First-principles data

Crystal; Space group; Case; Method; Remark; Result; experiment
GaBr3; #14; -; vdW-DF-cx; -; V/N 32.6 A^3/atom; volume = 32.76 Å³/atom (diffraction)
alpha-MnAs; P63/mmc; -; PBE+U; -; "unit cell dimension a 3.871 angstrom; c 6.071 angstrom"; a = 3.717, c = 5.702 Å (pyrrhotite type, 293 K)
spinel CdCr2S4; #227; -; OFR2; -; heat of formation -0.86 eV per atom; -
YNi2B2C; #139; -; RPBE; -; heat of formation -0.49 eV per atom; -
rock-salt RbF; Fm-3m; -; optB86b-vdW; -; "elastic modulus C33 65.4 GPa; elastic modulus C44 9.7 GPa; elastic modulus C66 9.7 GPa"; C44 = 9.52 GPa (NaCl structure, single crystal, adiabatic, extrapolated to 0 K)
orthorhombic Mo2C; -; -; r²SCAN; -; "unit cell dimension a 4.721 angstrom; b lattice parameter 6.053 angstrom; c 5.211 angstrom"; a = 4.731 Å (powder XRD, on the paper's own axes)
ScSI; #59; -; HSE06; -; "unit cell dimension a 3.915 angstrom; b lattice parameter 5.076 angstrom; c 9.911 angstrom"; -
LuN; Fm-3m; -; BEEF-vdW; -; heat of formation -1.72 eV per atom; formation enthalpy = -72.2 kcal/mol (NaCl type)
CsBi3Se5; #62; -; r2SCAN+rVV10; -; V/N 32.3 A^3/atom; volume = 32.86 Å³/atom (293 K, diffraction)
B2 CsBr; -; -; B3LYP; -; ω_TO(Γ) 50.7 1/cm; zone-centre TO phonon = 73.26 cm⁻¹ (300 K)
ThOS; #129; with r2SCAN cell and atomic positions; HSE06 with spin-orbit coupling; -; calculated smallest direct band-gap energy E_g,dir 1.91 eV; band gap = 2.22 eV (single crystal, single-crystal optical absorption)
ε-Cu3Sn; #63; -; rev-vdW-DF2; -; "unit cell dimension a 5.536 angstrom; b lattice parameter 48.447 angstrom; c 4.286 angstrom"; a = 5.519, b = 47.768, c = 4.332 Å (293 K, diffraction, on the paper's own axes)
Ni3S2; R32; -; PBE+D3; D3 may have made this false; "unit cell dimension a 5.661 angstrom; c 7.043 angstrom"; a = 5.746, c = 7.134 Å (heazelwoodite, rhombohedral)
gamma-Si3N4; Fd-3m; -; BLYP; -; "longitudinal acoustic velocity (v_L) 12.4 km s⁻¹; v_T 7.94 km s⁻¹; Debye temperature θ_D 1252 K"; "longitudinal speed of sound = 12.55 km/s (cubic spinel (gamma), ceramic, Brillouin scattering), transverse speed of sound = 7.84 km/s (cubic spinel (gamma), ceramic, Brillouin scattering); Si3N4 (phase not stated): Debye temperature = 1150 K"
BaTi5O11; #14; -; HSE06+D3; -; calculated smallest direct band-gap energy E_g,dir 4.35 eV; -
CdMoTeO6; #113; -; HSE06, corrected for spin-orbit coupling; -; heat of formation -1.47 eV per atom; -